Calculated properties

[r2SCAN+rVV10] C7H9ClN4O (P-1, No. 2): volume = 9.2 A^3/atom; vs measured: volume = 9.96 Å³/atom (298 K, diffraction)
[DFT (r2SCAN)] Cr6CN (P-1, No. 2): volume = 11.3 A^3/atom
[r2SCAN+rVV10] HgAl2Cl8 (C2/c, No. 15): volume = 26.3 A^3/atom
[r2SCAN+rVV10] CaCd2Br6 (C2/m, No. 12): volume = 29.9 A^3/atom
[DFT (r2SCAN)] Sr2PtAgZn6 (C2/m, No. 12): volume = 21.3 A^3/atom
[DFT (r2SCAN)] TmLuCu2O2Se2 (P4mm, No. 99): volume = 15.8 A^3/atom
[r2SCAN+rVV10] Cs3Sc2HfTe6 (C2/m, No. 12): volume = 34.8 A^3/atom
[r2SCAN+U] TlMnPuBr6 (P-31c, No. 163): volume = 36.2 A^3/atom
[r2SCAN+rVV10] C23H14O (P-1, No. 2): volume = 9.3 A^3/atom
[r2SCAN+rVV10] Sr2Ag4GeSb3 (P-4m2): volume = 24.6 A^3/atom
[r2SCAN+rVV10] Rb2UPo3 (C2/m, No. 12): volume = 42.8 A^3/atom
[r2SCAN+rVV10] C30H24N4 (P-1): volume = 9.2 A^3/atom